CaAgSb (space group Pnma), +1% biaxial strain in the (001) plane
functional: MVS
onset of strong absorption (10 per μm): 1.961 eV
reflectance at 589 nm: 42.10 %
refractive index at 589 nm: 4.529
extinction coefficient at 589 nm: 0.848
refractive index at 193 nm: 1.378
extinction coefficient at 193 nm: 1.669

tetragonal PdPtSi (space group P4/nmm)
functional: SCAN
remark: doubtful: it includes the strain energy of another functional's geometry
formation energy: -0.82 eV/atom

monoclinic C₂H₆Hg (space group P2₁/c), strained +2.25% in shear between [001] and [010]
functional: HLE17
remark: doubtful
hole mass (harmonic mean over directions): 3.195 m_e

cubic MnRhAgSn (space group F4̄3m)
functional: BLYP
formation energy: 0.02 eV/atom

SnFe3 (space group Pm-3m)
functional: HSE06
theoretical band gap: 0.00 eV

tetragonal Ti₂Co (space group I4/mmm), +2.4% [110] uniaxial strain, lateral dimensions fixed
functional: LDA (VWN)
density of states within about 0.2 eV of the Fermi level: 0.996 states/eV per atom
mean Fermi velocity: 2.544 10⁵ m/s
largest spin moment on one atom: 0.000 μB

tetragonal SrNiGa₆ (space group P4/mmm), constrained to the CaNiGa₆ lattice
functional: r²SCAN
density of states within about 0.2 eV of the Fermi level: 0.243 states/eV per atom
shear modulus (Hill average): 44.23 GPa
Young's modulus (Hill average): 114.0 GPa
elastic constant C11: 160.0 GPa
elastic constant C12: 38.92 GPa
elastic constant C13: 65.25 GPa

ScHf3C2Te2 (space group P-3m1), P-3m1 order with 17% unlike pairs
functional: rMS-RPBEl
theoretical band gap: 0.00 eV

orthorhombic CrFeIr₂ (space group Pmmm), (001) in-plane biaxial strain of +3%
functional: LDA
net magnetic moment: 0.50 μB/atom

monoclinic Ba₂CaNbS₆ (space group C2/m), pressurized to 4 GPa
functional: PBEsol
theoretical band gap: 0.00 eV

C12H10I2CdN2O4 (space group P-1)
functional: LDA
theoretical smallest direct gap: 1.555 eV

orthorhombic NiSi₂ (space group Pnnm)
functional: N12
volume: 12.8 Å³/atom
experimental value: NiSi2 (Fm-3m): volume = 13.17 Å³/atom (diffraction)

hexagonal La₃CuHfSe₇ (space group P6₃)
functional: PBEsol
remark: doubtful: it relaxed to a cell whose proportions differ from the given one's by over 8%
volume: 25.4 Å³/atom

PtZn (space group Pmmn), on the lattice of PtAg
functional: r²SCAN
density of states within about 0.4 eV of the Fermi level: 0.381 states/eV per atom

orthorhombic LuGeNO₂ (space group Imma)
functional: HSE06
theoretical band gap: 2.90 eV

monoclinic C₂₀H₈Cl₄N₂ (space group P2₁/c), pressurized to 2 GPa
functional: rVV10
theoretical smallest direct gap: 0.356 eV

orthorhombic Ca₂Zn₄AlSi₃ (space group C222)
functional: PBEsol
formation energy: -0.26 eV/atom

Cs2UO4 (space group I4/mmm), +2.25% biaxial strain in the (001) plane
functional: HSE06+BSE
remark: doubtful
binding energy of the lowest direct exciton: 1.430 eV

monoclinic C₁₂H₁₂S₄ (space group P2₁/c), pressurized to 0.5 GPa
functional: r2SCAN+D3(BJ)-ATM
theoretical smallest direct gap: 1.551 eV

VCoGe2 (space group P4/nmm), +1% biaxial strain in the (001) plane
functional: optB88-vdW
volume: 14.2 Å³/atom

chalcopyrite CdGeP₂, +2.4% (110) biaxial strain, out-of-plane dimension fixed
functional: LDA
onset of strong absorption (10 per μm): 1.531 eV
reflectance at 589 nm: 42.62 %
refractive index at 589 nm: 3.797
extinction coefficient at 589 nm: 1.859
refractive index at 193 nm: 1.212
extinction coefficient at 193 nm: 2.410
experimental value: unstrained CdGeP2 (chalcopyrite, I-42d): refractive index = 3.15 (at 10600 nm)

monoclinic C₆F₄Cl₂ (space group P2₁/c)
functional: optB88-vdW
mean electron effective mass: 0.72 m_e

triclinic Zn₂HgS₃ (space group P1)
functional: r²SCAN
volume: 19.6 Å³/atom

orthorhombic Hf₃Zr₂MnGaSb₂ (space group Amm2), NM calculation
functional: HSE03
density of states within about 0.4 eV of the Fermi level: 0.491 states/eV per atom
energy relative to the ferromagnetic start: 3313 meV per Mn atom

orthorhombic Fe₃PtPdNi₇ (space group Fmmm), Fmmm chemical order, 100% hetero-pairs
functional: r²SCAN
density: 10.37 g/cm³
mean distance to the nearest neighbour: 2.516 Å
lattice constant a: 7.207 Å
lattice constant b: 7.229 Å
lattice constant c: 21.63 Å

TiMnRh2 (space group P4/mmm), on the lattice of ScMnRh2
functional: PBEsol
net magnetic moment: 1.19 μB/atom

orthorhombic HfTa₃CN₂ (space group Imm2)
functional: PET-OMAD-S (machine-learned potential)
remark: without LO-TO splitting
highest zone-center phonon frequency: 697 cm-1

tetragonal Ti₂AuAg (space group I4/mmm)
functional: EAM (force field)
lowest optical phonon at the zone centre (negative if imaginary): 97.84 cm⁻¹

monoclinic Pd₆Cu (space group C2/m)
functional: SG4
theoretical band gap: 0.00 eV

orthorhombic MnNi₅Ga₆ (space group Immm)
functional: PBEsol
remark: not the ground state
net magnetic moment: 0.15 μB/atom

tetragonal ordered In₀.₅Al₀.₅Te (space group I4/mcm)
functional: SevenNet-l3i5 (machine-learned potential)
shear modulus (Hill average): 7.41 GPa
Young's modulus (Hill average): 19.17 GPa
Poisson's ratio (Hill average): 0.293
longitudinal speed of sound in a polycrystal: 2.236 km/s
transverse speed of sound in a polycrystal: 1.209 km/s
elastic Debye temperature: 125.9 K

orthorhombic Sr₂Cu₂CdGe₃ (space group Amm2)
functional: LDA+SOC
theoretical band gap: 0.00 eV